Computed values

[HSE06@PBE] rhombohedral GaTe (gallium telluride) in R3m, no. 160: calculated VBM–CBM gap = 0.86 eV; vs experiment: GaTe (C2/m): band gap = 1.69 eV (298 K)
[DFT-PBEsol] Ni6Al2In7 in R3: calculated VBM–CBM gap = 0.00 eV
[DFT-PBEsol] CuSe2 in Pnnm, (100) surface, 7.5 Å film: calculated VBM–CBM gap = 0.00 eV; vs experiment: bulk CuSe2 (phase not stated): band gap = 0 eV (a metal, no gap)
[HSE06@PBE] Ga2AlSb3 in Imm2, (100) surface, 4.4 Å film: calculated VBM–CBM gap = 1.68 eV
[PBE0] monoclinic ordered SnGeTe1.5S1.5 in P2_1, no. 4: calculated VBM–CBM gap = 1.52 eV
[DFT-PBE] orthorhombic CaSb2 (calcium diantimonide) in Cmcm, no. 63, (100) slab, 9.1 Å slab: calculated VBM–CBM gap = 0.00 eV; vs experiment: bulk CaSb2 (P21/m): band gap = 0 eV (a metal, no gap)
[DFT-PBE] normal spinel magnesium orthostannate: calculated VBM–CBM gap = 1.73 eV
[GLLB-SC] tetragonal Si3GeSn2 in I-4m2, no. 119: calculated VBM–CBM gap = 0.59 eV